First-principles data

According to PET-MAD-S 1.6 (machine-learned potential), monoclinic MgZnHg4Se4Te2 (space group Cm, no. 8) (remark: without LO-TO splitting) has a highest phonon wavenumber at q = 0 (without LO–TO splitting) of 265 cm-1.

At the PET-MAD-S 1.6 (machine-learned potential) level, trigonal HgCd2SSe2 (space group P3m1, no. 156) (on the lattice of HgZn2SSe2) (remark: without LO-TO splitting) shows a highest phonon wavenumber at q = 0 (without LO–TO splitting) of 328 cm-1.

At the DFT-r2SCAN level, rhombohedral CaGa2P2O7 (space group R32, no. 155) (remark: without LO-TO splitting) shows a highest phonon wavenumber at q = 0 (without LO–TO splitting) of 1018 cm-1.

At the DFT-PBEsol level, Al2AsSb (space group R3m) (remark: without LO-TO splitting) shows a highest phonon wavenumber at q = 0 (without LO–TO splitting) of 362 cm-1.

At the PET-MAD-S 1.6 (machine-learned potential) level, CaZnIn5 (space group P4/mmm) (remark: without LO-TO splitting) shows a highest phonon wavenumber at q = 0 (without LO–TO splitting) of 179 cm-1.

At the PBEsol0 level, rhombohedral NaGdSe2 (space group R-3m, no. 166) (-2.4% biaxial strain in the (0001) plane, other dimensions held) (remark: without LO-TO splitting) shows a highest phonon wavenumber at q = 0 (without LO–TO splitting) of 201 cm-1.

According to DFT-r2SCAN, CaO (space group P42/mnm) (remark: without LO-TO splitting) has a highest phonon wavenumber at q = 0 (without LO–TO splitting) of 495 cm-1. In the lab, CaO (Fm-3m) shows a highest zone-centre phonon of 295 cm⁻¹ (infrared dielectric response).

According to DFT-HSE06, hexagonal ScGa2 (space group P6/mmm, no. 191) (remark: without LO-TO splitting) has a highest phonon wavenumber at q = 0 (without LO–TO splitting) of 252 cm-1.

At the rev-vdW-DF2 level, ZrTe2 (space group R-3m) (remark: without LO-TO splitting) shows a highest phonon wavenumber at q = 0 (without LO–TO splitting) of 209 cm-1.

According to DFT-HSE06, orthorhombic AgCNS (space group Pnnm, no. 58) (+0.75% biaxial strain in the (001) plane) (remark: without LO-TO splitting) has a highest phonon wavenumber at q = 0 (without LO–TO splitting) of 2255 cm-1. In experiments on unstrained AgCNS (C2/c), the highest zone-centre phonon is 2150 cm⁻¹ (powder, Raman).

At the PET-OMat-S+D3(BJ) (machine-learned potential) level, Ba3SeO6 (space group R-3) (remark: without LO-TO splitting) shows a highest phonon wavenumber at q = 0 (without LO–TO splitting) of 662 cm-1.

At the DFT-r2SCAN level, MgAg5 (space group F-43m) (remark: without LO-TO splitting) shows a highest phonon wavenumber at q = 0 (without LO–TO splitting) of 268 cm-1.

According to DFT-PBEsol, monoclinic SrMg3SnN4 (space group Cm, no. 8) (+2.25% biaxial strain in the (001) plane, other dimensions held) (remark: without LO-TO splitting) has a highest phonon wavenumber at q = 0 (without LO–TO splitting) of 672 cm-1.

At the DFT-HSE06 level, orthorhombic NbIrRhPt (space group Pmmm, no. 47) (remark: without LO-TO splitting) shows a highest phonon wavenumber at q = 0 (without LO–TO splitting) of 215 cm-1.

According to DFT-r2SCAN, rhombohedral ordered AgCa0.5Sr0.5Cl3 (space group R3, no. 146) (remark: without LO-TO splitting) has a highest phonon wavenumber at q = 0 (without LO–TO splitting) of 233 cm-1.

According to DFT-r2SCAN, monoclinic K4CaSnSe2Te2 (space group Pm, no. 6) (on the lattice of K4SnPbSe2Te2) (remark: without LO-TO splitting) has a highest phonon wavenumber at q = 0 (without LO–TO splitting) of 271 cm-1.

At the PET-OMat-S (machine-learned potential) level, cubic Nb3Ni (space group Pm-3n, no. 223) (remark: without LO-TO splitting) shows a highest phonon wavenumber at q = 0 (without LO–TO splitting) of 294 cm-1.

According to rev-vdW-DF2, cubic TaNi3 (space group Pm-3m, no. 221) (remark: without LO-TO splitting) has a highest phonon wavenumber at q = 0 (without LO–TO splitting) of 235 cm-1.

At the DFT-HSE06 level, orthorhombic ordered Mo0.5W0.5Si2 (space group Cmmm, no. 65) (remark: without LO-TO splitting) shows a highest phonon wavenumber at q = 0 (without LO–TO splitting) of 453 cm-1.

According to DFT-PBEsol, Cd3Mg2S4Te (space group R3m) (remark: without LO-TO splitting) has a highest phonon wavenumber at q = 0 (without LO–TO splitting) of 372 cm-1.

According to DFT-r2SCAN, monoclinic Ag6AsPS8 (space group Pm, no. 6) (-2.4% uniaxial strain along [100]) (remark: without LO-TO splitting) has a highest phonon wavenumber at q = 0 (without LO–TO splitting) of 516 cm-1.

According to DFT-PBEsol, orthorhombic PdP2O6 (space group Pmna, no. 53) (-1.5% uniaxial strain along [100]) (remark: without LO-TO splitting) has a highest phonon wavenumber at q = 0 (without LO–TO splitting) of 1180 cm-1.

At the DFT-r2SCAN level, orthorhombic gallium vanadate (space group Cmcm, no. 63) (remark: without LO-TO splitting) shows a highest phonon wavenumber at q = 0 (without LO–TO splitting) of 963 cm-1.

According to r2SCAN+rVV10, CdI2-type germanium diiodide (+0.75% biaxial strain in the (0001) plane) (remark: without LO-TO splitting) has a highest phonon wavenumber at q = 0 (without LO–TO splitting) of 172 cm-1.

At the DFT-PBEsol level, tetragonal ordered GaAs0.8Sb0.2 (space group I-4, no. 82) (remark: without LO-TO splitting) shows a highest phonon wavenumber at q = 0 (without LO–TO splitting) of 258 cm-1.

At the DFT-PBEsol level, orthorhombic barium aluminate (space group Ama2, no. 40) (+1% biaxial strain in the (001) plane) (remark: without LO-TO splitting) shows a highest phonon wavenumber at q = 0 (without LO–TO splitting) of 907 cm-1.

According to DFT-r2SCAN, tetragonal CaZrN2 (space group P4/nmm, no. 129) (remark: without LO-TO splitting) has a highest phonon wavenumber at q = 0 (without LO–TO splitting) of 755 cm-1.

According to DFT-PBEsol, orthorhombic Ga3AsSb2 (space group Pmm2, no. 25) (remark: without LO-TO splitting) has a highest phonon wavenumber at q = 0 (without LO–TO splitting) of 241 cm-1.

According to SevenNet-0 (machine-learned potential), tetragonal AgCuAsO4 (space group I-4, no. 82) (remark: doubtful: the result may have an error that comes from the set-up or the analysis; without LO-TO splitting) has a highest phonon wavenumber at q = 0 (without LO–TO splitting) of 690 cm-1.

According to rigid-ion Morse (force field), orthorhombic ordered Ca0.75Sr0.25O (space group Cmmm, no. 65) (remark: without LO-TO splitting) has a highest phonon wavenumber at q = 0 (without LO–TO splitting) of 555 cm-1.

According to DFT-PBEsol, tetragonal TiNbCu2 (space group P4/mmm, no. 123) (remark: without LO-TO splitting) has a highest phonon wavenumber at q = 0 (without LO–TO splitting) of 291 cm-1.

At the DFT-PBEsol level, YSeO3F (space group P21/m) (+1.5% uniaxial strain along [100]) (remark: without LO-TO splitting) shows a highest phonon wavenumber at q = 0 (without LO–TO splitting) of 838 cm-1.